DFT results

HfTiW2Si4 (Pm) was studied in r²SCAN, where its mean distance between the tungsten site and the 7 closest atoms equals 2.610 Å.
Mg2Zn3O5 (Cm) (+0.5% [100] uniaxial strain) was studied in DFT-LDA, where its total energy per atom referenced to zero strain equals 0.117 meV per atom and its applied uniaxial stress (σ > 0 for tension) equals 0.825 GPa.
Within rev-vdW-DF2, h-BN (P6_3/mmc) ((0001) in-plane biaxial strain of -1.5%) is found to have an average electron effective mass of 0.53 mₑ.
Within GGA-PBE, alpha-PbO2-type SnO2 (Pbcn) is found to have an energy per atom referenced to the Pa-3 structure of -82.61 meV per atom.
Within GGA-PBEsol, MoP (P63/mmc) (started as NiAs type) is found to have a formation energy of -0.71 eV atom⁻¹.
Within PBE0@PBE, Zr3Ge3N8 (R3) is found to have a theoretical E_gap of 4.11 eV.
Within GGA-PBEsol, GaAl3As4 (Amm2) is found to have a maximum first-shell bond length around gallium of 2.458 Å.
Within GGA-PBEsol, wurtzite-stannite Cu2ZnSiS4 ((001) in-plane biaxial strain of -3.6%) is found to have a maximum first-shell bond length around sulfur of 2.307 Å and an out-of-plane strain ε⊥ for the (001) orientation of 2.521 %.
Mn2Co3Ni3 (P-4m2) (-1% uniaxial strain along [001]) was studied in GGA-PBE, where its cell parameter a equals 3.577 Å, its lattice parameter c equals 6.914 Å, its ρ equals 8.687 g/cm3, its average nearest-neighbor distance equals 2.477 Å, its d_min(Ni–first shell) equals 2.485 Å and its maximum first-shell bond length around nickel equals 2.529 Å.
In experiments on BaZrS3 (Pnma), the band gap is 1.7 eV (distorted perovskite, powder, photoluminescence and diffuse reflectance). GdFeO3-type BaZrS3 was studied in r²SCAN, where its theoretical direct gap Eg,dir equals 1.082 eV.
Within rev-vdW-DF2, WMoSe3Te (P3m1) ((0001) in-plane biaxial strain of -0.8%) is found to have an atomic volume of 21.4 Å^3/atom.
Within rSCAN, InSb (Pmmn) (-1% [010] uniaxial strain) is found to have an electronic density of states near the Fermi level (within about 0.2 eV) of 0.400 states/eV per atom and a Fermi velocity averaged over the Fermi surface of 11.35 10⁵ m/s.
kesterite Ag2ZnSiSe4 (+2% [100] uniaxial strain) was studied in PBE0@PBE, where its theoretical E_gap equals 2.41 eV.
Within PET-OMat-S (machine-learned potential), IrAgCu (Imm2) (at 3 GPa) is found to have an atomic volume of 14.6 Å^3/atom.
half-Heusler YNiBi (F-43m) ((001) in-plane biaxial strain of -1.5%) was studied in HSE, where its theoretical direct gap Eg,dir equals 1.602 eV.
Within GGA-PBE, a two-dimensional (2D) nanosheet of InS (+0.8% in-plane uniaxial strain perpendicular to the shortest lattice vector) (remark: doubtful) is found to have a mh* (harmonic average over directions) of 3.748 mₑ.
Within GGA-PBE, LaPt2Si2 (I4/mmm) is found to have a ρ of 10.49 g/cm3, an average nearest-neighbor distance of 2.640 Å, a cell parameter a of 4.309 Å, a lattice parameter c of 9.979 Å and a mean distance between the platinum site and the 4 closest atoms of 2.498 Å.
Within r²SCAN, ZrTi3Si4 (Pm) is found to have a cell parameter a of 5.085 Å, a b-axis lattice constant of 3.675 Å, a lattice parameter c of 6.653 Å, a ρ of 4.638 g/cm3, an average nearest-neighbor distance of 2.507 Å and a β angle of the conventional unit cell of 90.64 °.
Within GW (G0W0@PBE), CaH2O2 (P-3m1) (+3% biaxial strain in the (0001) plane) is found to have a theoretical E_gap of 6.57 eV.
AcH2 (Fm-3m) (-1.5% uniaxial strain along [111]) was studied in WC, where its electronic density of states near the Fermi level (within about 0.2 eV) equals 0.307 states/eV per atom and its Fermi velocity averaged over the Fermi surface equals 5.606 10⁵ m/s.
AlGaHfMoO8 (Cm) ((010) in-plane biaxial strain of +1.2%) was studied in HSE06@PBE, where its theoretical direct gap Eg,dir equals 3.792 eV.
γ′-Co4N (constrained to the Mn4N lattice) was studied in SevenNet-l3i5 (machine-learned potential), where its compression modulus equals 197 GPa.
NaBeAs (F-43m) was studied in GGA-PBEsol (remark: doubtful: it includes the strain energy of another functional's geometry), where its energy per atom referenced to the P63/mmc structure equals 291.0 meV per atom.
Mn2FeTe3 (R-3c) (at a pressure of 4 GPa) was studied in GGA-PBEsol, where its atomic volume equals 17.3 Å^3/atom.
Sc3Fe5C2 (P4/mbm) was studied in GGA-PBE, where its cell parameter a equals 9.052 Å and its lattice parameter c equals 2.885 Å.
Within GGA-PBEsol, TiTaRuAl (Pmmm) is found to have an electronic density of states near the Fermi level (within about 0.2 eV) of 0.864 states/eV per atom, a Fermi velocity averaged over the Fermi surface of 3.848 10⁵ m/s, an isotropically averaged Drude plasma energy of 5.387 eV and a mean ρ0 × λ over crystal directions of 7.856 10⁻¹⁶ Ω m².
As measured, LaRu2Si2 (I4/mmm) has a band gap of 0 eV (ThCr2Si2 type, a metal, no gap). LaRu2Si2 (I4/mmm) was studied in GGA-PBE, where its theoretical E_gap equals 0.00 eV.
Within GFN1-xTB (tight binding), FeB3N4 (P-6m2) is found to have an atomic volume of 10.2 Å^3/atom.
Within rev-vdW-DF2, Mo4SSeTe6 (P3m1) (+3% equibiaxial strain in (10-10), other strain components zero) is found to have an average in-plane stress (tensile positive) of 2.545 GPa.
A two-dimensional (2D) nanosheet of AgNbCl6 was studied in HSE06@PBE, where its theoretical E_gap equals 3.02 eV.
Within PET-OMat-S (machine-learned potential), ZrTa2N3 (C2/m) (-0.75% [001] uniaxial strain) is found to have an atomic volume of 11.2 Å^3/atom.
A two-dimensional (2D) nanosheet of TiSe2 was studied in CHGNet 0.3.0 (machine-learned potential), where its average in-plane Young's modulus of the sheet equals 15.46 N/m.